Calculated properties

Formula & Space group & Method & Remark & Result & measured \\
\hline
orthorhombic SrSn2Se4 & Fdd2, no. 43 & r2SCAN+D4 & it relaxed far from the starting structure & lattice constant a 21.213 Å; lattice constant b 21.120 Å; lattice constant c 15.268 Å & a = 21.892, b = 21.893, c = 13.547 Å (293 K, diffraction, on the paper's own axes) \\
C16 Zr2Ni & I4/mcm & DFT-r2SCAN & - & lattice constant a 6.472 Å; lattice constant c 5.245 Å & a = 6.509, c = 5.259 Å (303 K, powder XRD) \\
rhombohedral perovskite lanthanum aluminate & - & rVV10 & - & lattice constant a 5.435 Å; lattice constant c 13.255 Å & a = 3.78 Å (perovskite) \\
monoclinic TaNi3 & - & vdW-DF2 & - & lattice constant a 4.650 Å; lattice constant b 5.241 Å; lattice constant c 8.853 Å; cell angle β 100.70 degrees & a = 4.532, b = 5.125, c = 8.632 Å (quoted cell, on the paper's own axes) \\
scheelite-type lead molybdate & - & rev-vdW-DF2 & - & lattice constant a 5.464 Å; lattice constant c 12.127 Å & a = 5.435, c = 12.11 Å (wulfenite) \\
Heusler Ru2MnGe & - & DFT-r2SCAN & - & lattice constant a 5.983 Å & a = 5.985 Å (L21, 298 K) \\
double perovskite barium magnesium tungstate & Fm-3m, no. 225 & optB88-vdW & - & lattice constant a 8.137 Å & a = 8.101 Å (single crystal, 100 K, single-crystal X-ray diffraction) \\
ZrW2O8 & P213 & DFT-PBEsol & - & lattice constant a 9.200 Å & a = 9.18 Å (cubic, 2 K, high-resolution powder diffraction) \\